Simulation summary

## NiZnGa4 in I4/mcm, (110) surface
RPBE results
remark: relaxed again to a volume 8% larger than its try's
DFT-RPBE adsorption energy E_ads of N: 0.82 eV

## monoclinic Cu4AuZn in C2/m
DFT (r2SCAN) results
density: 11.13 g/cc
decomposition energy ΔEd (compound minus competing phases): 11 meV per atom
cohesion energy: 3.47 eV per atom
DOS(EF): 0.27 per eV per atom

## orthorhombic strontium zinc oxide in Pnma
G0W0 with the Bethe-Salpeter equation (from r2SCAN) results
theoretical optical band gap (G0W0-BSE): 4.15 eV
lowest direct exciton energy (G0W0+BSE): 4.15 eV
theoretical Eb of the optical-gap exciton: 0.32 eV
expt.: SrZnO2 (Pnma): band gap 3.95 eV (nanostructure, optical absorption edge)

## tetragonal Nb2Ir in P42/mnm, (1 0 1) face
r2SCAN+rVV10 results
specific surface energy: 3.06 J m⁻²

## orthorhombic Ti2Ge3Si in Pmma
DFT (r2SCAN) results
modulus of rigidity: 87 GPa
tensile modulus: 211 GPa

## Hf2RuOs in Fm-3m
DFT (r2SCAN) results
net spin moment: 0.00 μ_B/atom

## tetragonal TiNbIr2 in P4/mmm
DFT (r2SCAN) results
bulk elastic modulus: 261 GPa

## hexagonal InGaO3 in P63/mmc, (10-12) face
r2SCAN+rVV10 results
specific surface energy: 1.65 J m⁻²

## Rb2TiO(P2O7) in Pnma
hybrid DFT (HSE06) results
theoretical Eg^dir: 5.80 eV

## hexagonal Sc3GeN2 in P63/mmc, C_{i}
DFT (r2SCAN) results
binding energy of an extra carbon atom to the host lattice: -2.01 eV
partial atomic volume of a single added C atom: 7.5 Å³
total magnetic moment of the cell with one extra C atom relative to the pristine cell: 0.00 μB

## tetragonal CaRh4P3 in P4/mmm, (0 0 1) face
RPBE results
DFT-RPBE adsorption energy E_ads of O: -1.18 eV

## AlS in R-3m
hybrid DFT (HSE06) results
theoretical Eg^dir: 3.31 eV

## orthorhombic Ti6Mn5Al in Immm, (1 0 0) face
DFT (r2SCAN) results
specific surface energy: 1.81 J m⁻²

## Ba3Pb2(BO3)3Br in C2221
DFT (r2SCAN) results
atomic volume: 16.9 Å^3/atom

## Sr2Fe2Ge2N in C2/m, neutral N vacancy, N-rich
DFT (r2SCAN) results
formation enthalpy: 2.50 eV

## TbCdSn2 in P4/mmm, (211) surface
DFT (r2SCAN) results
E_vac − EF: 3.79 eV